Simulation summary

sX-LDA run on PbAs2Te4 (No. 166) finished: calculated bandgap energy = 0.6 eV
DFT-PBEsol run on ScCo3C (Pm-3m), on the lattice of ScRh3C finished: calculated bandgap energy = 0.0 eV
DFT (LDA) run on LuAlSi2 (P-3m1) finished: calculated bandgap energy = 0.0 eV
PBEsol+DMFT run on Co2Fe (C2/c) finished: calculated bandgap energy = 0.0 eV
DFT-HSE06 run on RuIn3 (No. 136), -1% biaxial strain in the (110) plane finished: calculated bandgap energy = 0.5 eV
DFT-HSE06 run on Cs2SnCl2I2 (I4/mmm), -0.8% biaxial strain in the (100) plane finished: calculated bandgap energy = 2.1 eV [lab value: unstrained Cs2SnCl2I2 (I4/mmm): optical gap 2.62 eV (powder, diffuse reflectance)]
rev-vdW-DF2 run on BaSeO3 (No. 11) finished: calculated bandgap energy = 3.9 eV
DFT-PBEsol run on Ti3Pt3Ge2Si (I-4m2) finished: calculated bandgap energy = 0.9 eV
DFT-HSE06 run on La2In2O2Se3S (No. 26) finished: calculated bandgap energy = 1.8 eV
DFT-HSE06 run on Ta2CrFe (No. 123) finished: calculated bandgap energy = 0.0 eV
DFT-r2SCAN run on eta-AuSn4 (Ccce), -1.5% uniaxial strain along [100] finished: calculated bandgap energy = 0.0 eV
rev-vdW-DF2 run on Ca2Pd2In (No. 71), on the lattice of Ca2Pd2Ag finished: calculated bandgap energy = 0.0 eV
DFT-HSE06 run on ordered Mg0.75Zn0.25O (No. 47) finished: calculated bandgap energy = 4.8 eV
DFT-HSE06 run on Ga2Al3P3As2 (Imm2), at 3 GPa finished: calculated bandgap energy = 2.1 eV
TASK run on In2GaSb3 (I-4m2) finished: calculated bandgap energy = 0.3 eV
revTPSS run on Ge4SSeTe2 (No. 160) finished: calculated bandgap energy = 0.3 eV
DFT-HSE06 run on Ta3PtN (No. 47), on the lattice of V3PtN finished: calculated bandgap energy = 0.0 eV
DFT-PBEsol run on L21 CrCo2Al finished: calculated bandgap energy = 0.0 eV [lab value: band gap 0 eV (L2_1, metallic, no gap)]
B3PW91 run on Li2InGaO4 (No. 82), at 12 GPa finished: calculated bandgap energy = 4.4 eV
DFT-HSE06 run on LaScNi2Sn2 (No. 164), +0.75% shear strain between [11-20] and [0001] finished: calculated bandgap energy = 0.0 eV
HSEsol run on LaAl (No. 221) finished: calculated bandgap energy = 0.0 eV [lab value: LaAl (Cmcm): band gap 0 eV (a metal, no gap)]
optB88-vdW run on Bi2O2Se (No. 139), +2.4% shear strain between [100] and [001] finished: calculated bandgap energy = 0.4 eV
DFT-HSE06 run on Eu2Rh4AsP3 (No. 38) (remark: doubtful: the cell isn't fully relaxed) finished: calculated bandgap energy = 0.0 eV
DFT-HSE06 run on Al3InS4Se2 (No. 8) finished: calculated bandgap energy = 3.2 eV
DFT-HSE06 run on Ca2La2O2S3 (No. 12) finished: calculated bandgap energy = 3.1 eV
HISS+SOC run on Ti3S5Se (Cm), on the lattice of Ge3S5Se finished: calculated bandgap energy = 0.7 eV
DFT-r2SCAN run on CuPt4 (No. 87), +1.6% biaxial strain in the (001) plane finished: calculated bandgap energy = 0.0 eV
HSEsol run on La5YAu4In2 (No. 107) finished: calculated bandgap energy = 0.0 eV
B3LYP+SOC run on Ag2CdSiSe4 (I-42m), -0.5% uniaxial strain along [001] finished: calculated bandgap energy = 1.4 eV
HSE06+D3(BJ) run on BiGaSe2Te (No. 11), at 3 GPa (remark: doubtful: the gap is so narrow that the bands may be crossed or inverted) finished: calculated bandgap energy = 0.1 eV
HSE06+D3(BJ) run on HfZrSn2Se4Te4 (No. 12) finished: calculated bandgap energy = 0.0 eV
DFT-HSE06 run on B2 CoSi finished: calculated bandgap energy = 0.0 eV